{"formula": "Zr8O8TeSe7", "sg": "R3, #146", "xc": "r2SCANh", "volume [Å³ per atom]": 16.8}
{"formula": "Mg8Hg3PdS12", "sg": "P1, #1", "xc": "DFT-r2SCAN", "volume [Å³ per atom]": 23.3}
{"formula": "Sc8CN3", "sg": "R-3m, #166", "xc": "DFT-r2SCAN", "volume [Å³ per atom]": 16.3}
{"formula": "NdCo2B2", "sg": "I4/mmm, #139", "xc": "DFT-r2SCAN", "volume [Å³ per atom]": 12.6, "experiment": "NdCo2B2 (P-1): volume 12.69 Å³/atom (300 K, diffraction)"}